Calculated properties

crystal	symmetry	system	functional	remark	result	observed
LaCu2Au	#123	-	PET-OMAD-S (machine-learned potential)	doubtful: it relaxed to a cell whose proportions differ from the given one's by over 8%; without LO-TO splitting	top optical phonon 151 cm-1	-
CoAlCu	#107	-	PBEsol+DMFT	-	largest lasting moment of a d shell in the paramagnet 0.185 μB; largest instantaneous moment of a d shell 1.368 μB; mass enhancement of the quasiparticles 1.368	-
Y8Si5C	#82	+2.4% (001) biaxial strain, out-of-plane dimension fixed	HSEsol	-	calculated band gap 0.00 eV	-
ZnTi2Mo	#123	-	DFT-PBEsol	-	resistivity from phonons at 300 K (in the basal plane) 27.44 μΩ cm; resistivity from phonons at 300 K (along c) 35.67 μΩ cm; electron-phonon coupling constant λ 0.560; electrons' mean free path at 300 K 3.419 nm	-
CdGeP2 chalcopyrite	-	-	PBE0	-	volume 22.4 Å³/atom	volume = 22.15 Å³/atom (diffraction)
Sc2CoIn	#123	(100) plane strained biaxially by -0.5%	PET-OMat-S (machine-learned potential)	-	volume 18.8 Å³/atom	-
MgCd2Zn2O5	R3m	+1% biaxial strain in the (10-10) plane	SevenNet-0+D3(BJ) (machine-learned potential)	without LO-TO splitting	top optical phonon 566 cm-1	-
PbGaAlO4	#125	-	DFT (LDA)	doubtful: it includes the strain energy of another functional's geometry	energy of formation -2.05 eV/atom	-
ZrGa2	#191	-	HISS	-	calculated band gap 0.00 eV	-
Pb2TiNbO6	P4/mmm	+2% biaxial strain in the (001) plane, other dimensions held	hybrid DFT (HSE06)	-	lowest optical phonon at the zone centre (negative if imaginary) -69.88 cm⁻¹	-
Bi2O2Se	#139	+1% [100] uniaxial strain	DD-RSH-CAM	-	calculated band gap 0.98 eV	-
Mn3MoRu2	#123	-	PBEsol+SOC	doubtful	calculated band gap 0.00 eV	-
V4ZnInN2	#187	-	hybrid DFT (HSE06)	-	calculated band gap 0.00 eV	-
Cu3CeBi2	P-3m1	-	hybrid DFT (HSE06)	-	calculated band gap 0.00 eV	-
CsRbHOCl	#1	(001) plane strained biaxially by +1.5%	DFT (r2SCAN)	-	calculated smallest direct gap 3.788 eV	-
Ti4NbMo3C4	#160	-	r2SCAN+SOC	-	density of states within about 0.4 eV of the Fermi level 0.751 states/eV per atom	-
Y4Te3Se5	#42	-	hybrid DFT (HSE06)	-	energy of formation -1.58 eV/atom	-
LiC	#71	-	PBE0	-	calculated band gap 5.49 eV	-
TiPtCu	#129	-	r2SCAN+SOC	-	energy of formation -0.62 eV/atom	-
NiPd2In3	#164	-	HSE12s	-	volume 16.7 Å³/atom	-
Zr2PtNiGe2	#115	-	PET-OMat-S (machine-learned potential)	-	bulk modulus 140 GPa	-
Ti5WSb2	#115	-	rev-vdW-DF2	-	energy of formation -0.23 eV/atom	-
V2Ir3Ga	#123	-	WC	-	density of states within about 0.2 eV of the Fermi level 0.812 states/eV per atom	-
HfTi2C2N	#156	-	hybrid DFT (HSE06)	-	calculated band gap 0.00 eV	-